We ran MACE-MPA-0 (machine-learned potential) on cubic lead zirconate [Pm$\bar{3}$m] and found that its volume is 14.9 Å³ per atom. In experiments on PbZrO3 (Pbam), the volume is 14.27 Å³/atom (100 K, diffraction).
We ran HSE06 on Ge₂Rh₂U [Fmmm] and found that its volume is 17.6 Å³ per atom.
When Zn$_{3}$Hg$_{5}$Se$_{4}$Te$_{4}$ [Cm] (P1 atomic arrangement with 58% mixed pairs) is calculated with r2SCAN, the volume is 29.8 Å³ per atom.
When HfZr2S5Te [P1] (P1 order with 44% unlike pairs) is calculated with PET-OMat-S+D3(BJ) (machine-learned potential), the volume is 23.3 Å³ per atom.
We ran PBEsol on Al$_{6}$GaP$_{4}$As$_{3}$ [R3m] and found that its volume is 21.5 Å³ per atom.
When TaRuNi4 [F-43m] is calculated with HSE06 (remark: doubtful), the volume is 12.1 Å³ per atom.
We ran PET-OMat-S (machine-learned potential) on Cu$_{2}$HfSe$_{3}$ (copper hafnium selenide) [C2/m] and found that its volume is 21.2 Å³ per atom.
When Ge$_{3}$Cl$_{8}$ [F$\bar{4}$3c] (pressure: 6 GPa) is calculated with r2SCAN+D3(BJ), the volume is 23.0 Å³ per atom.
We ran PBEsol on intermetallic NbW$_{7}$ [P4/mmm] (pressure: 12 GPa) and found that its volume is 15.3 Å³ per atom.
When Rh3Ni3Ru2Al8 [P4/mmm] (+0.5% biaxial strain in the (001) plane) is calculated with SevenNet-0 (machine-learned potential), the volume is 13.2 Å³ per atom.
When intermetallic NbVRu$_{3}$Sn$_{2}$ [R3m] is calculated with r2SCAN, the volume is 16.9 Å³ per atom.
We ran PBEsol on niobium carbide [P$\bar{6}$m2] (-1.6% axial strain in the [0001] direction) and found that its volume is 11.2 Å³ per atom. In the lab, unstrained NbC (Fm-3m) shows a volume of 11.16 Å³/atom (diffraction).
We ran rigid-ion Morse (force field) on bronze-phase titanium dioxide (-1% axial strain in the [100] direction) (remark: doubtful: it relaxed to a cell whose proportions differ from the given one's by over 8%) and found that its volume is 12.2 Å³ per atom. In experiments on unstrained TiO2 (P42/mnm), the volume is 10.38 Å³/atom (diffraction).
We ran Stillinger-Weber (force field) on zinc sulfide [P6$_{3}$mc] (pressure: 2.5 GPa) and found that its volume is 19.2 Å³ per atom. As measured, ZnS (16-layer polytype, P63mc) at ambient pressure has a volume of 19.78 Å³/atom (diffraction).
When TaTiCu [P4/nmm] is calculated with PBEsol, the volume is 15.2 Å³ per atom.
When intermetallic CoRhAl [F$\bar{4}$3m] is calculated with PBEsol, the volume is 15.1 Å³ per atom.